[HSE] rhombohedral PbCd(BO3)2 (R-3): calculated E_gap = 2.89 eV
[HSE] AgCuS (Cmcm): calculated E_gap = 1.04 eV [measured: AgCuS (room-temperature orthorhombic (beta), Cmc21): band gap 0.9 eV (optical diffuse reflectance)]